First-principles data

DFT-HSE06 gives BiRu3O9 in R-3 a calculated Eg of 1.72 eV. DFT-r2SCAN predicts that the AcNiIrInGa(112) surface in P4/nmm (remark: on (112), C next to Ac and Ni, H to Ni) has a final-state energy for CH4 dissociation onto adjacent sites (r2SCAN) of 0.53 eV. DFT-r2SCAN gives calcium monoaluminate in P2_1/m a volume per atom of 10.8 Å³ per atom. In the lab, CaAl2O4 (P21/c) shows a volume of 12.76 Å³/atom (diffraction). DFT-r2SCAN gives CaNiAs in Pnma an enthalpy of formation of -0.84 eV per atom. DFT-HSE06 gives La3Sc2Ga3O12 in Ia-3d a calculated Eg of 5.02 eV. DFT-r2SCAN predicts that MgRh3Ge2 in Pnma has a volume per atom of 15.0 Å³ per atom. DFT-r2SCAN gives a dilute Cu solute in Zr4BN in C2/m a dilute heat of solution of Cu of 0.20 eV, a solution energy of Cu at the solubility limit of 0.79 eV, a Cu impurity relaxation volume Ω_rel of 8.4 Å³ and an enthalpy of solution at saturation relative to that from the pure element of 0.60 eV. DFT-r2SCAN gives ZrGeAs in P4/nmm an elastic shear modulus of 69 GPa and a Young's modulus of 173 GPa. DFT-r2SCAN predicts that Nb3Te4 in P63/m has an enthalpy of formation of -0.56 eV per atom. r2SCAN+rVV10 predicts that LiLaBi4O12 in P2_1/m has an enthalpy of formation of -1.43 eV per atom. r2SCAN+rVV10 predicts that Hf3ZrO8 in P-1 has a calculated Eg of 4.43 eV. r2SCAN+rVV10 predicts that Ti13W2O32 in C2 has an elastic shear modulus of 87 GPa and a Young's modulus of 227 GPa. DFT-HSE06 predicts that dizinc titanate in Imma has a calculated Eg of 3.27 eV. When Zn2TiO4 (cubic inverse spinel, Fd-3m) is measured, the optical gap is 3.56 eV (direct Tauc plot, phase assigned within multiphase powder, diffuse reflectance Tauc plot). r2SCAN+U predicts that Cu3Ru4O12 in Im-3 has an elastic shear modulus of 109 GPa and a Young's modulus of 284 GPa. DFT-HSE06 gives Si39C41 in Cm a calculated Eg of 2.86 eV. DFT-HSE06 predicts that ZnGaSnAs3 in Imm2 has a calculated minimum direct energy gap of 0.61 eV and a calculated band-gap energy (incl. SOC) of 0.53 eV. DFT-HSE06 predicts that AgInZrF8 in P-1 has a calculated Eg of 4.42 eV. r2SCAN+rVV10 gives the LiCa6Mg4ScS12(132) surface in C2 a surface energy γ of 0.62 J/m2. r2SCAN+U gives FeCrTeO6 in P42nm a volume per atom of 10.6 Å³ per atom. HSEsol predicts that Sr5Sc12TeSe24 in P1 has a volumetric mass density of 4.45 g/cc. DFT-r2SCAN gives Mg4RuO5 in C2/m a bulk modulus B0 of 182 GPa. DFT-r2SCAN predicts that Tm2RhGe2 in C2/m has an elastic shear modulus of 59 GPa and a Young's modulus of 149 GPa. DFT-r2SCAN predicts that Cd2Cr3IrS8 in P4332 has an elastic shear modulus of 35 GPa and a Young's modulus of 93 GPa. r2SCAN+rVV10 predicts that indium sesquiselenide in Cmc2_1 has a volume per atom of 27.2 Å³ per atom. In the lab, In2Se3 (R-3m) shows a volume of 27.85 Å³/atom (diffraction).